Computed values

Task: estimate the rVV10 result for rhombohedral MgCaAsCl (R-3m, no. 166) (at 1.5 GPa).
Answer: volume 23.8 Å³ per atom

Task: estimate the LDA result for half-Heusler NiLuSb.
Answer: volume 19.0 Å³ per atom
In the lab, NiLuSb (F-43m) shows a volume of 20.04 Å³/atom (diffraction).

Task: estimate the AM05 result for tetragonal AlSb (P42/mnm, no. 136).
Answer: energy relative to the zinc blende structure 71.33 meV/atom

Task: estimate the PBEsol result for tetragonal AlAgGeS4 (I-4, no. 82).
Answer: hole mass (harmonic mean over directions) 1.268 m_e, shear modulus (Hill average) 21.84 GPa, Young's modulus (Hill average) 55.48 GPa, elastic constant C11 58.54 GPa, elastic constant C12 25.08 GPa and elastic constant C13 34.29 GPa

Q: What does LDA give for tetragonal AlGaAg2O4 (I-4, no. 82)?
A: The calculated band gap is 0.24 eV.

Task: estimate the r²SCAN result for tetragonal Ga3CuP2Se2 (P-4m2, no. 115).
Answer: elastic Debye temperature 353.4 K

Task: estimate the LDA result for tetragonal PbMnAg2Te4 (I-42m, no. 121) (remark: doubtful: it includes the strain energy of another functional's geometry).
Answer: formation energy 0.09 eV per atom

Q: What does LDA give for Cu3Au-type Pd3Mn?
A: The density of states within about 0.2 eV of the Fermi level is 1.118 states/eV per atom, the mean Fermi velocity is 2.947 10⁵ m/s, the spin polarisation near the Fermi level is 3.14 % and the largest spin moment on one atom is 3.837 μB.
In experiments on Pd3Mn (long-period Cu3Au-type superlattice, I4/mmm), the ordered moment is 4.1 μB (powder, for Mn, neutron diffraction).

Task: estimate the HSE06 result for tetragonal ZnHg2CdTe4 (I-4, no. 82).
Answer: electron effective mass 0.06 electron masses

Q: What does r²SCAN+rVV10 give for Ga2Al5P4Sb3 (R3m) (+4.5% biaxial strain in the (11-20) plane, other dimensions held)?
A: The energy relative to the unstrained cell is 48.04 meV/atom and the mean in-plane stress, positive in tension is 6.496 GPa.

Task: estimate the PBEsol result for Ba2SrPbTe4 (P2/m).
Answer: bulk modulus 36 GPa

Q: What does r²SCAN give for orthorhombic NiZnO2 (Pmmm, no. 47)?
A: The formation energy is -1.34 eV per atom.

Q: What does r²SCAN give for cubic MoV3 (Fm-3m, no. 225)?
A: The volume is 13.8 Å³ per atom.

Task: estimate the r²SCAN result for orthorhombic PtCu3 (Pmm2, no. 25).
Answer: phonon-limited resistivity at 300 K 3.9 μΩ cm
Measurements on PtCu3 (disordered fcc (A1), Fm-3m) find a resistivity of 1.8 μΩ cm (298 K, phonon part only, residual resistivity subtracted).

Task: estimate the MACE-MPA-0+D3(BJ) (machine-learned potential) result for tetragonal In4AsPSb2 (I-4, no. 82) (uniaxial strain ∥ [001]: -1%).
Answer: volume 30.5 Å³ per atom

Q: What does HSE06 give for Nb2Pd3 (Immm)?
A: The volume is 15.7 Å³ per atom.

Q: What does PBEsol give for trigonal Al2LuSi2 (P-3m1, no. 164) ((0001) plane strained biaxially by -0.8%)?
A: The density of states within about 0.2 eV of the Fermi level is 0.302 states/eV per atom, the energy relative to the unstrained cell is 1.144 meV/atom and the mean in-plane stress, positive in tension is -1.285 GPa.

Q: What does SevenNet-l3i5 (machine-learned potential) give for rhombohedral Pt3Sc4 (R-3m, no. 166)?
A: The shear modulus (Hill average) is 20.13 GPa, the Young's modulus (Hill average) is 55.87 GPa, the elastic constant C11 is 131.8 GPa, the elastic constant C12 is 89.12 GPa, the elastic constant C13 is 62.74 GPa and the elastic constant C33 is 87.49 GPa.

Q: What does r²SCAN-L give for orthorhombic Au3Fe (Pmmn, no. 59)?
A: The magnetic moment is 0.80 μB per atom.
Experimentally, Au3Fe (alloy, Fm-3m) has a saturation moment per atom of 0.725 μB.

Task: estimate the PBEsol result for rhombohedral Cd3BeTe3Se (R3m, no. 160) (remark: doubtful).
Answer: static dielectric constant 11.4

Task: estimate the PBEsol result for Al2ScSn (P4/mmm) (on the lattice of Mg2ScSn).
Answer: resistivity from phonons at 300 K (in the basal plane) 21.53 μΩ cm, resistivity from phonons at 300 K (along c) 18.46 μΩ cm, electron-phonon coupling constant λ 0.670 and electrons' mean free path at 300 K 5.766 nm

Task: estimate the PBEsol result for tetragonal Sn8AuAgIr2 (I4/mmm, no. 139) (remark: without LO-TO splitting).
Answer: highest zone-center phonon 170 cm⁻¹

Task: estimate the RS-DDH result for GaS (Pnnm) (+2% uniaxial strain along [100], other dimensions held).
Answer: calculated smallest direct gap 2.908 eV
Experimentally, unstrained GaS (P63/mmc) has a smallest direct gap of 2.79 eV (powder, diffuse reflectance).

Q: What does PBEsol give for BaCa4Zn (P4/mmm)?
A: The volume is 37.0 Å³ per atom.